DFT (PBE) gives Bi2SnPb [No. 156] (+1.5% biaxial strain in the (0001) plane) a cell length a of 5.137 Å, a unit-cell edge length c of 6.909 Å, a density of 7.825 g/cm^3, a nearest-neighbor distance averaged over all atoms of 3.172 Å, a minimum first-shell distance around Sn of 3.176 Å and a strain perpendicular to the (0001) plane of -1.018 %.
mBJ gives ScBN2 [No. 12] a calculated band gap Eg of 0.99 eV.
Tersoff (force field) predicts that 24R-SiC [R3m] (+1.5% biaxial strain in the (0001) plane) has a total energy per atom referenced to zero strain of 8.355 meV atom⁻¹ and an avg. in-plane stress (+ = tension) of 8.381 GPa.
RPBE gives Co3Pd3GeSi2 [No. 174] a calculated band gap Eg of 0.00 eV.
PET-OMat-S+D3(BJ) (machine-learned potential) predicts that ordered Sc0.8In0.2N [No. 87] (+1% biaxial strain in the (001) plane) has a total energy per atom referenced to zero strain of 2.899 meV atom⁻¹ and an avg. in-plane stress (+ = tension) of 3.905 GPa.
DFT (PBEsol) predicts that Pt3Ag [Cmmm] (-1.5% uniaxial strain along [001]) (remark: doubtful) has an average band velocity magnitude at EF of 4.668 10⁵ m/s.
DFT (PBEsol) gives CuSbF4 [No. 65] (at 3 GPa) a cell length a of 6.846 Å, a density of 5.119 g/cm^3 and a volume change of -4.143 %.
rev-vdW-DF2 gives ZrWSe3Te [No. 156] an electronic density of states near the Fermi level (within about 0.2 eV) of 0.352 states/eV per atom.
HSE06@PBE gives anti-CdCl2-type Cs2O [R-3m] (+2.4% biaxial strain in the (0001) plane) a calculated direct band gap of 2.920 eV. When unstrained Cs2O (R-3m) is measured, the smallest direct gap is 2.2 eV (powder, 4.2 K, optical absorption).
DFT (PBEsol) predicts that NaInI2O6 [Pc] has an electron band mass of 1.06 m₀.
GW (G0W0 from PBE) gives cubic SrTiO3 [Pm-3m] (on the lattice of CaTiO3) a calculated direct band gap of 3.684 eV. When unstrained SrTiO3 (cubic perovskite, Pm-3m) is measured, the smallest direct gap is 3.75 eV (Γ-Γ).
GW (G0W0 from PBE) predicts that Al2SeS [R3m] has a calculated band gap Eg of 2.18 eV.